Simulation summary

Calculations on Cu2ZnSnS4 (Pmc21) with DFT-HSE06 yield a calculated band gap of 0.8 eV. Calculations on the point defect v_N^0 (next to 6 W) in NbW4CrN6 (No. 187) (48-atom cell) with DFT-HSE06 (remark: not the ground state; doubtful: the cells may differ in a second way, such as a distortion that only some of them made, so their differences needn't come from the stated change) yield a N(E) within ~0.4 eV of EF of 0.283 states/eV per atom, a spin polarisation near the Fermi level of -1.76 %, a total spin moment ms of the cell of 12.78 Bohr magnetons and a maximum atom-resolved spin moment of 2.952 Bohr magnetons. With PET-OMat-S (machine-learned potential), we obtain for the (100) facet of Ga2BN3 (No. 44) (7.4 Å film) a γ_surf of 1.3 J/m^2. Calculations on the (110) facet of YHf4Ru5 (No. 123) (9.1 Å film) with DFT (LDA) yield a N(E) within ~0.2 eV of EF of 0.796 states/eV per atom. Calculations on the point defect Se_S in ordered ReS0.5Te1.5 (No. 2) (1 in 6) with rVV10 yield a calculated largest energy gap near the Fermi level of 0.381 eV and a calculated energy gap between occupied and unoccupied states of 0.381 eV. With MS2, we obtain for 3R-TaSe2 a N(E) within ~0.4 eV of EF of 0.639 states/eV per atom. Calculations on the (001) surface of Ta5Ru6Ni (Immm) (19.1 Å film) with DFT-HSE06 (remark: doubtful: it includes the strain energy of another functional's geometry) yield a γ_surf of 2.8 J/m^2. With vdW-DF3-opt2, we obtain for the (11-20) facet of BaTiF6 (No. 166) (3.7 Å film) an E_vac − E_CBM of 4.2 eV. With DFT-PBEsol, we obtain for HfTi3Ga2 (Pmc21) a lowest zone-centre optic mode frequency (negative when imaginary) of 80.73 cm-1. With DFT-HSE06, we obtain for the point defect v_C^0 (next to 6 Ti) in Ti7TaC4 (No. 160) (24-atom cell) a N(E) within ~0.4 eV of EF of 0.483 states/eV per atom. With BEEF-vdW, we obtain for a (110) surface slab of Sr2PdCuAs4 (about 8 Å thick (on the ordered crystal's own axes)) an electron work function of 4.0 eV. Calculations on the (110) surface of Pd3CuGa2 (P4/mmm) (8.8 Å film) with DFT-r2SCAN yield an avg. NN distance rNN of 2.560 Å, a distance between the top and bottom atomic planes of the slab of 7.006 Å and a min. internuclear distance of 2.503 Å. With optB88-vdW, we obtain for the (001) facet of TaNb2Mo2Si10 (No. 69) (11.4 Å film) (remark: doubtful: it includes the strain energy of another functional's geometry) a γ_surf of 2.1 J/m^2. With DFT-HSE06, we obtain for SrP2 (No. 14) a calculated minimum vertical band gap of 1.510 eV. In the lab, SrP2 (P21/c) shows a smallest direct gap of 1.5 eV (UV-vis spectroscopy). With MACE-MPA-0 (machine-learned potential), we obtain for SrCa3Zn4O8 (No. 6) a G_Hill of 49.10 GPa, a Hill Young's modulus EH of 120.0 GPa, a Γ-point frequency of the computational cell's topmost phonon branch of 581.0 cm-1, an energy of mixing ΔE_mix (reference states: SrZnO2 and CaZnO2, both in space group Pnma) of 8.968 meV atom⁻¹, a Poisson's ratio νH in the Hill approximation of 0.222 and an aggregate compressional wave velocity VP of 5.348 km s⁻¹. Calculations on the point defect v_Hf^0 in Hf6Zr2N (No. 225) (36-atom cell, from the pure elements) with DFT-r2SCAN (remark: doubtful) yield an E_f of 2.7 eV. Calculations on K3TiCl6 (No. 148) with DFT-PBEsol yield a bulk modulus B of 17 GPa. With DFT-PBEsol, we obtain for the (110) facet of ordered Mg0.2Zn0.8Rh (No. 123) (8.5 Å film) an electron work function of 4.8 eV. With DFT-PBEsol, we obtain for the point defect Pd_Mn^0 in L12 MnPd3 (32-atom cell, Mn-rich) an E_f of 1.1 eV. With DD-r²SCANH, we obtain for the point defect C_O (site 1 of 4) in Mg2SiO4 (No. 36) (1 in 24) (remark: doubtful) a calculated largest energy gap near the Fermi level of 4.638 eV. In experiments on undoped Mg2SiO4 (forsterite, Pnma), the optical gap is 7.5 eV (single crystal, onset of absorption, possibly excitonic, band gap may be higher, optical transmission). Calculations on UB2C (No. 51) with SG4 yield a N(E) within ~0.2 eV of EF of 1.098 states/eV per atom. With DFT (LDA), we obtain for Cd substituting for Bi (3-fold site) in pilsenite (Bi4Te3) (R-3m) (1 in 16) (remark: doubtful: it includes the strain energy of another functional's geometry) an energy of substitution of 1.1 eV. Calculations on the point defect In_Si (next to 1 Ge and 3 Si) in ordered Si0.5Ge0.25Sn0.25 (No. 10) (1 in 16) with WC (remark: doubtful: it includes the strain energy of another functional's geometry) yield an energy of substitution of -0.1 eV. With DFT-PBEsol, we obtain for the (100) surface of Np2Pt2In (P4/mbm) (7.6 Å film) a γ_surf of 1.7 J/m^2. Calculations on the point defect Cr_Nb in CeNbO4 (No. 15) (1 in 4) with DFT-PBEsol yield a N(E) within ~0.4 eV of EF of 1.359 states/eV per atom, a spin polarisation near the Fermi level of 60.07 % and a total spin moment ms of the cell of 5 Bohr magnetons. Calculations on the (100) facet of BaAgSn (No. 129) (9.7 Å film) with DFT-r2SCAN yield an electron work function of 3.0 eV. Calculations on BaRu2Ge2 (No. 70) with DFT-r2SCAN yield an a-axis length of 6.482 Å, a b-axis length of 10.57 Å, a unit-cell edge length c of 12.61 Å, a theoretical density of 7.453 g/cc, an avg. NN distance rNN of 2.605 Å and a min. internuclear distance of 2.400 Å. With DFT-HSE06, we obtain for Br substituting for Te in Ca2TeCl2 (P-3m1) (1 in 6) (remark: doubtful: it includes the strain energy of another functional's geometry) an energy of substitution of 1.3 eV. Calculations on Sr4NbSb3O14 (No. 8) with DFT-HSE06 (remark: doubtful: it includes the strain energy of another functional's geometry) yield an energy of mixing ΔE_mix (reference states: Sr2Nb2O7 and Sr2Sb2O7, both in space group Cmc21) of -6.255 meV atom⁻¹. Calculations on Zr3Mo2 (No. 139) with DFT-PBEsol (remark: doubtful: it relaxed to a cell whose proportions differ from the given one's by over 8%) yield a cell volume per atom of 19 Å³/atom. Calculations on the point defect Ni_Fe^0 (site 3 of 3) in Fe3PtNi4 (No. 47) (32-atom cell) with DFT-PBEsol yield an average outward breathing displacement of the defect's nearest neighbours of -0.008 Å and a maximum host-atom displacement of 0.023 Å. Calculations on Ni3GeSi (P-6m2) with DFT-PBEsol yield a N(E) within ~0.2 eV of EF of 0.442 states/eV per atom, a G_Hill of 71.62 GPa, a Hill Young's modulus EH of 190.9 GPa, a second-order elastic constant C11 of 296.8 GPa, a second-order elastic constant C12 of 182.5 GPa and a second-order elastic constant C13 of 102.2 GPa.